DFT results

trigonal Fe2Ga3 [P-3m1] was studied in DFT (PBEsol), where its a-axis length equals 4.087 Å, its cell length c equals 4.879 Å, its density equals 7.549 g/cm³ and its avg. NN distance rNN equals 2.395 Å. Within r2SCAN+D3(BJ), C2N2S2Se [Pnma] (at 1 GPa) is found to have an a-axis length of 9.508 Å, a cell parameter along the b axis of 12.65 Å, a cell length c of 4.196 Å, a density of 2.567 g/cm³ and an avg. NN distance rNN of 1.461 Å. As measured, C2N2S2Se (Pnma) has a = 9.89, b = 13.036, c = 4.423 Å (diffraction, on the paper's own axes). monoclinic CsTlIn2ICl3 [Pm] was studied in r2SCAN meta-GGA, where its a-axis length equals 7.924 Å, its cell parameter along the b axis equals 4.541 Å, its cell length c equals 8.994 Å, its density equals 4.334 g/cm³ and its avg. NN distance rNN equals 2.976 Å. Within r2SCAN meta-GGA, orthorhombic Mn2Fe2PdPt5Ni6 [Fmm2] is found to have an a-axis length of 7.362 Å, a cell parameter along the b axis of 7.549 Å, a cell length c of 15.04 Å, a density of 13.16 g/cm³ and an avg. NN distance rNN of 2.570 Å. Within r2SCAN meta-GGA, MgV2O5 [Cmcm] (at 12 GPa) is found to have an a-axis length of 3.638 Å, a cell parameter along the b axis of 9.550 Å, a cell length c of 10.57 Å, a density of 3.730 g/cm³, an avg. NN distance rNN of 1.775 Å and a d_min(Mg–first shell) of 1.949 Å. Measurements on MgV2O5 (Cmcm) find a = 3.692 Å (X-ray diffraction, on the paper's own axes). tetragonal Ni7AlGe2 [I4/mmm] was studied in r2SCAN meta-GGA, where its a-axis length equals 3.688 Å, its cell length c equals 18.03 Å, its density equals 7.897 g/cm³, its avg. NN distance rNN equals 2.357 Å, its d_min(Al–first shell) equals 2.478 Å and its maximum first-shell bond length around aluminum equals 2.608 Å. Within r2SCAN+D3(BJ), trigonal FeNiSe [P-3m1] is found to have an a-axis length of 3.941 Å, a cell length c of 6.946 Å, a density of 6.880 g/cm³ and an avg. NN distance rNN of 2.412 Å. monoclinic ZrVO4 [P2/c] (spin polarization neglected) was studied in r2SCAN meta-GGA, where its a-axis length equals 4.843 Å, its cell parameter along the b axis equals 5.200 Å, its cell length c equals 5.001 Å, its density equals 5.492 g/cm³ and its avg. NN distance rNN equals 1.895 Å. orthorhombic Ge2N2O [Cmc21] (-1% strain applied along the [010] axis) was studied in DFT (PBEsol), where its a-axis length equals 9.365 Å, its cell parameter along the b axis equals 5.725 Å, its cell length c equals 5.127 Å, its density equals 4.573 g/cm³, its avg. NN distance rNN equals 1.790 Å and its d_min(Ge–first shell) equals 1.766 Å. When Ge2N2O (Cmc21) is measured, a = 9.312, b = 5.755, c = 5.105 Å (time-of-flight neutron diffraction, on the paper's own axes). Within HSE06 hybrid DFT, reidite (ZrSiO4) [I41/a] (at 12 GPa) is found to have an a-axis length of 4.674 Å, a cell length c of 10.28 Å, a density of 5.420 g/cm³, an avg. NN distance rNN of 1.715 Å, a d_min(Si–first shell) of 1.633 Å and a maximum first-shell bond length around silicon of 1.633 Å. Measurements on ZrSiO4 (I41/a) at ambient pressure find a = 4.738, c = 10.506 Å. Measurements on ZrSiO4 (scheelite type, I41/a) at ambient pressure find a density of 5.19 g/cm³. Within DFT (PBEsol), tetragonal ordered In0.5Al0.5P [P-4m2] (+2% strain applied along the [001] axis) is found to have an a-axis length of 3.980 Å, a cell length c of 5.782 Å, a density of 3.694 g/cm³, an avg. NN distance rNN of 2.426 Å, a d_min(P–first shell) of 2.390 Å and a maximum first-shell bond length around phosphorus of 2.534 Å. Within PBE+U, cubic Gd3Co6Ga2 [Im-3m] is found to have an a-axis length of 8.942 Å.